{"compound": "Pb2SeTe", "space_group": "P3m1", "system": "at 0.5 GPa", "method": "HSE06 hybrid DFT", "calculated energy gap [eV]": 1.26, "observed": "PbSe0.5Te0.5 (alloy, Fm-3m) at ambient pressure: band gap = 0.3 eV (300 K, optical gap)"}
{"compound": "Cu3NbS3Se", "space_group": "R3m", "method": "PET-MAD-S 1.6 (machine-learned potential)", "elastic constant C44 [GPa]": 32.02, "Poisson's ratio (Hill)": 0.240, "longitudinal sound speed in the polycrystalline material [km/s]": 4.006, "polycrystalline shear wave velocity [km/s]": 2.344, "elastic-constant Debye temperature TD [K]": 279.5}
{"compound": "NaSe", "space_group": "P-62m", "method": "DFT (PBEsol)", "calculated energy gap [eV]": 0.00}
{"compound": "BeZnS2", "space_group": "P-4m2", "system": "at 1.5 GPa", "method": "GW (G₀W₀@PBE)", "calculated Eg (direct) [eV]": 4.385}
{"compound": "KMgRhCl6", "space_group": "P312", "method": "DFT-LDA", "remark": "doubtful", "directionally averaged hole effective mass (harmonic mean) [m_e]": 3.927}
{"compound": "CaLu2O4", "space_group": "Fd-3m", "method": "r2SCAN meta-GGA", "atomic volume [Å³/atom]": 15.0, "observed": "CaLu2O4 (Pnma): volume = 13.29 Å³/atom (diffraction)"}
{"compound": "Mg2PtZn3", "space_group": "R-3m", "method": "r2SCAN meta-GGA", "calculated density [g/cm^3]": 7.663, "avg. NN distance rNN [Å]": 2.688, "lattice constant a [Å]": 5.067, "c-axis lattice parameter [Å]": 12.86, "mean distance between the platinum site and the 6 closest atoms [Å]": 2.595}
{"compound": "NaSrCaInBr6", "space_group": "R3", "method": "HSE06 hybrid DFT", "ΔHf [eV per atom]": -1.88}
{"compound": "Ga2S2Te", "space_group": "Cc", "system": "-3% uniaxial strain along [100]", "method": "r2SCAN meta-GGA", "remark": "without LO-TO splitting", "top zone-centre optical mode [cm-1]": 390}
{"compound": "Cu2O", "space_group": "Pn-3m", "method": "HSE06 hybrid DFT", "remark": "without LO-TO splitting", "top zone-centre optical mode [cm-1]": 627, "observed": "highest zone-centre phonon = 605 cm⁻¹ (cuprite, single crystal, infrared reflectance with Kramers-Kronig transformation)"}
{"compound": "hexagonal InGaO3", "space_group": "P63/mmc", "system": "-1.5% uniaxial strain along [11-20]", "method": "DFT (PBEsol)", "total energy per atom referenced to zero strain [meV per atom]": 1.499, "uniaxial stress σ (positive in tension) [GPa]": -2.791}
{"compound": "RaSrPd2O6", "space_group": "P3m1", "method": "r2SCAN+D3(BJ)", "remark": "doubtful", "directionally averaged hole effective mass (harmonic mean) [m_e]": 2.933}
{"compound": "Au3In2Sn", "space_group": "R32", "method": "r2SCAN meta-GGA", "electronic density of states near the Fermi level (within about 0.2 eV) [states/eV per atom]": 0.376, "orientationally averaged unscreened plasma frequency [eV]": 7.334, "ab-plane unscreened plasma frequency [eV]": 6.825, "intraband plasma frequency ωp (E ∥ c) [eV]": 8.258, "bulk resistivity × MFP, directional mean [10⁻¹⁶ Ω m²]": 10.49, "product of resistivity and electron mean free path in the ab plane [10⁻¹⁶ Ω m²]": 12.01}
{"compound": "RbK3Na2As2", "space_group": "P3m1", "system": "-1% uniaxial strain along [11-20]", "method": "HSE06 hybrid DFT", "calculated energy gap [eV]": 0.68}
{"compound": "In3GaSbAs3", "space_group": "R3m", "method": "r2SCAN+D4", "remark": "doubtful: it includes the strain energy of another functional's geometry", "ΔHf [eV per atom]": -0.34}
{"compound": "Ti2NbMoN2", "space_group": "P4mm", "method": "HSEsol", "atomic volume [Å³/atom]": 11.9}